Computed values

## tetragonal CsAuBr3 perovskite
r²SCAN+rVV10 results
cell volume per atom: 33 Å3/atom

## BiHg3Se3SBr (P63mc, no. 186), (11-20) facet
r²SCAN+rVV10 results
surface formation energy: 0.5 J m-2

## AlSi4C4N (R3m, no. 160)
HSE06 hybrid DFT results
calculated minimum direct band gap: 4.20 eV

## RbNiO2 (I-42d, no. 122), (332) facet
r2SCAN meta-GGA results
remark: may be polar
surface formation energy: 0.7 J m-2

## AgZn2GaS4 (Pmn21)
an optimally tuned hybrid (PBE-based, with a spin-orbit correction) results
offset of the lowest direct gap above the band gap, calculated with the optimally tuned hybrid: 0.00 eV

## Fe2GeSi (P21, no. 4), double counting: fixed, bands: pbesol, kelvin: 600
PBEsol+DMFT at 600 K with a fixed double counting results
magnetic-ion character at the poorer band edge in DMFT, set to 0 if gapless or if a wide band determines the gap: 0.00 %

## Hf5FePd14 (P4/m), j: 0.4, double counting: fixed, bands: pbesol, kelvin: 600
PBEsol+DMFT at 600 K with J = 0.4 eV and a fixed double counting, paramagnetic results
charge gap of the paramagnetic DMFT solution: 0.0 eV
m*/m_band (DMFT): 1.76
electronic specific heat coefficient γ per formula unit from dynamical mean-field theory: 53.0 mJ/(mol K²)
largest long-lived local moment of the paramagnet along a single axis from dynamical mean-field theory: 0.98 μB
maximum instantaneous local moment along a single axis (DMFT): 1.75 μB

## KBrO3 (R3m, no. 160)
r2SCAN meta-GGA results
ΔE_f: -0.7 eV per atom
lab value: formation enthalpy = -360.2 kJ/mol, or -0.7467 eV/atom (298.15 K, National Bureau of Standards evaluation of thermochemical measurements)